Simulation summary

BaSrSnO4 in Cmcm was studied in MACE-MPA-0 (machine-learned potential), where its isotropic shear modulus μ (Hill approximation) equals 39.56 GPa, its Young's modulus (Voigt–Reuss–Hill average) equals 105.1 GPa, its νH equals 0.329, its longitudinal wave speed cL in a polycrystal equals 5.096 km/s, its aggregate shear-wave velocity VS equals 2.574 km/s and its Debye temperature from elastic wave velocities equals 339.6 K.
Within r²SCAN, monoclinic Lu2Cr2C3 in C2/m, no. 12 (biaxial ε∥ = -1.6%, (100) plane) is found to have a lattice constant a of 10.56 Å, a lattice parameter b of 3.218 Å, a lattice constant c of 5.350 Å, a theoretical density of 9.296 g/cm^3, an average distance from each atom to its closest neighbor of 2.040 Å and a shortest Lu–X distance (X in the first shell) of 2.351 Å.
Within rVV10, rhombohedral BiInS3 in R3m, no. 160 (lattice fixed to that of BiInSe3) is found to have an electron effective mass m* of 0.30 m₀.
tetragonal La2Rh4NiAs3 in P-4m2, no. 115 was studied in LDA (remark: doubtful: it includes the strain energy of another functional's geometry), where its ΔEf equals -0.9 eV atom⁻¹.
triclinic C10H2CuF12O4 in P-1, no. 2 (at a pressure of 2 GPa) was studied in DD-r2SCANH, where its net magnetic moment μ equals 0.0 μB/atom.
Within mTASK, CFN in Imm2 (at 1 GPa) is found to have a direction-averaged hole mass mh (harmonic mean) of 3.570 m₀.
Within PET-OMat-S (machine-learned potential), Na2SeO4 in Cmcm is found to have an average volume per atom of 15 Å3/atom. Measurements on Na2SeO4 (Fddd) find a volume of 13.94 Å³/atom (diffraction).
Within PET-MAD-S 1.6 (machine-learned potential), rhombohedral InGa3BBi5 in R3m, no. 160 is found to have an isotropic shear modulus μ (Hill approximation) of 24.65 GPa, a Young's modulus (Voigt–Reuss–Hill average) of 62.19 GPa, an elastic stiffness coefficient c11 of 76.57 GPa, an elastic stiffness coefficient c12 of 25.49 GPa, an elastic stiffness coefficient c13 of 24.68 GPa and an elastic stiffness coefficient c33 of 89.33 GPa.
LaMnP2 in R-3m (on the lattice of LaTiP2) was studied in HSE06, where its calculated band gap Eg equals 0.0 eV.
Within r²SCAN, orthorhombic BeSiN2 (biaxial ε∥ = -1.5%, (010) plane) is found to have a direction-averaged hole mass mh (harmonic mean) of 0.763 m₀, a strain energy per atom of 7.089 meV atom⁻¹ and a direction-averaged in-plane stress σip (positive for tension) of -8.786 GPa.
tetragonal LiPbTeF in P4/nmm, no. 129 was studied in WC (remark: doubtful: it includes the strain energy of another functional's geometry), where its ΔEf equals -1.3 eV atom⁻¹.
tetragonal Sc5Ni4Ga in P4/mmm, no. 123 was studied in vdW-DF2, where its average volume per atom equals 17 Å3/atom.
monoclinic Cd2Sn2AsSb3 in C2, no. 5 (biaxial ε∥ = -1.5%, (100) plane) was studied in PET-MAD-S 1.6 (machine-learned potential), where its average volume per atom equals 33 Å3/atom.
Within HSE06, tetragonal RbKH2I4 in I422, no. 97 is found to have a lattice constant a of 8.156 Å, a lattice constant c of 27.31 Å, a theoretical density of 3.478 g/cm^3, an average distance from each atom to its closest neighbor of 2.378 Å, a shortest K–X distance (X in the first shell) of 3.756 Å and a distance from K to its farthest first-shell neighbor of 3.794 Å.
Within GGA-PBEsol, hexagonal Zr4PbCdC2 in P-6m2, no. 187 is found to have an optical reflectance for 589 nm light of 49.99 %, an index of refraction n for 589 nm light of 2.885, an extinction coefficient at 589 nm of 2.825, an index of refraction n for 193 nm light of 1.729 and an extinction coefficient at 193 nm of 2.416.
Within BEEF-vdW, NaHf2N3 in P-3m1 is found to have a calculated Eg^dir of 2.721 eV.
Within rev-vdW-DF2, CeIrAl4Ga2 in P4/mmm (remark: doubtful: the run may have ended in a false, metastable or unconverged electronic or spin state) is found to have a mean density of states in a window of roughly ±0.2 eV centred on EF of 1.070 states/eV per atom.
Within SevenNet-l3i5 (machine-learned potential), tetragonal VMn2Al5 in I4/mmm, no. 139 is found to have a lowest q = 0 optical phonon frequency ν_opt (minus sign if imaginary) of 142.8 cm^-1.
Within r²SCAN, trigonal Co7Ni2 in P-31m, no. 162 is found to have a lattice constant a of 4.278 Å, a lattice constant c of 6.062 Å, a theoretical density of 9.160 g/cm^3 and an average distance from each atom to its closest neighbor of 2.461 Å.
Within r²SCAN, tetragonal Ti4IrCo in P4/mmm, no. 123 (shear strain of +3.6% between the [100] and [001] directions) is found to have a calculated band gap Eg of 0.0 eV.
Within TPSS, orthorhombic SrScF5 in Immm, no. 71 (remark: doubtful: it includes the strain energy of another functional's geometry) is found to have a ΔEf of -3.9 eV atom⁻¹.
Ga2O3 in Pbcn was studied in SevenNet-0 (machine-learned potential), where its energy difference ΔE with respect to the C2/m phase equals 84.60 meV atom⁻¹.
Within r²SCAN, monoclinic Zr3Ti2VCu2 in C2, no. 5 is found to have an average volume per atom of 18 Å3/atom.
Within r2SCAN+rVV10, TiMnTe4 in C2/m (+0.8% biaxial strain in the (100) plane) is found to have a lattice constant a of 14.31 Å, a lattice parameter b of 3.884 Å, a lattice constant c of 6.662 Å, a theoretical density of 6.199 g/cm^3, an average distance from each atom to its closest neighbor of 2.740 Å and a shortest Mn–X distance (X in the first shell) of 2.729 Å.
C18H10S4 in P-1 (at 2 GPa) was studied in HSE06+D3, where its calculated band gap Eg equals 1.5 eV.
orthorhombic Fe2Co5 in Immm, no. 71 was studied in r²SCAN (remark: doubtful: it includes the strain energy of another functional's geometry), where its ΔEf equals 0.0 eV atom⁻¹.
FeNi4Zn3 in P4/mmm (-1% biaxial strain in the (001) plane) was studied in PBEsol+DMFT, where its maximum long-time d-shell magnetic moment in the paramagnetic phase equals 2.238 Bohr magnetons and its largest instantaneous d-shell magnetic moment equals 2.581 Bohr magnetons.
Within PET-OMat-S (machine-learned potential), Nb3MoC2N2 in P3m1 is found to have a ΔEf of -0.6 eV atom⁻¹.
rhombohedral TiNb3Co7Ni in R3m, no. 160 was studied in PET-OMat-S (machine-learned potential), where its bulk elastic modulus equals 194 GPa.
Within MS1, hexagonal ZrPo in P63/mmc, no. 194 ([1-100] axis strained uniaxially by +1.5%) is found to have a calculated band gap Eg of 0.0 eV.
Within r2SCAN+rVV10, orthorhombic In2B2N3As in Imm2, no. 44 is found to have a theoretical density of 5.790 g/cm^3, an average distance from each atom to its closest neighbor of 1.740 Å, a lattice constant a of 3.286 Å, a lattice parameter b of 9.511 Å, a lattice constant c of 6.759 Å and an avg. NN distance at the In site (3 neighbors) of 2.256 Å.
Within v2-sregTM, monoclinic Fe2PdPtTe8 in C2/m, no. 12 (+2% equibiaxial strain in (001), other strain components zero) is found to have a net magnetic moment μ of 0.2 μB/atom.